Simulation summary

rev-vdW-DF2 gives GeSiC2 (space group P-6m2) an a of 3.170 Å, a cell length c of 6.924 Å, a mass per unit volume of 3.438 g/cc and a mean NN distance of 1.830 Å.
DFT (PBEsol) gives TiHf2Ba3O9 (space group P4/mmm) an electron effective mass m* of 0.69 m0.
DFT (PBEsol) gives ZnCd3Te4 (space group Cm) (-1.5% (001) biaxial strain) a direction-averaged hole mass mh (harmonic mean) of 0.182 m0, an elastic strain energy of 2.973 meV atom⁻¹ and an avg. in-plane stress (+ = tension) of -0.906 GPa.
DFT (r2SCAN) predicts that AlIn4P2Sb3 (space group R3m) (in the unit cell of In4AlAs2Sb3) (remark: doubtful) has a density of states N(E) averaged over approximately EF ± 0.2 eV of 0.023 states/eV per atom.
When MgZnO2 (alloy, P63mc) is measured, the band gap is 4.5 eV (film). HSE06@PBE predicts that MgZnO2 (space group R-3m) (-2% uniaxial strain along [0001]) has a theoretical smallest direct gap of 4.935 eV.
MACE-MPA-0 (machine-learned potential) predicts that MoW (space group Cmmm) (-1.2% (001) biaxial strain) has a volume per atom of 15.7 Å^3/atom.
DFT (LDA) gives KLaCr2O6 (space group P4/mmm) (at 8 GPa) a theoretical VBM–CBM gap of 0.00 eV.
PBE+D3(BJ) predicts that Se (space group Pbam) has a density of states N(E) averaged over approximately EF ± 0.2 eV of 0.494 states/eV per atom and an energy difference ΔE with respect to the P3121 phase of 102.8 meV atom⁻¹.
WC gives CdZnIn4O8 (space group F-43m) (at 20 GPa) (remark: doubtful) a direction-averaged hole mass mh (harmonic mean) of 1.627 m0.
DFT (LDA) predicts that CoAuLa2Sb4 (space group P-4m2) (-1.5% (001) biaxial strain) has a density of states N(E) averaged over approximately EF ± 0.2 eV of 0.648 states/eV per atom, a spin polarization P close to the Fermi level of -45.90 %, a maximum site-projected spin moment of 1.344 μB and an avg. in-plane stress (+ = tension) of -1.730 GPa.
rev-vdW-DF2 predicts that Pb2AlPd3Br2 (space group Imm2) (in the unit cell of Pd3AlPb2I2) (remark: doubtful: the k-mesh, or the interpolation on it, may be too coarse) has a density of states N(E) averaged over approximately EF ± 0.2 eV of 0.328 states/eV per atom.
PBEsol+D3 gives a sheet of Bi2Te3 a theoretical smallest direct gap of 1.106 eV.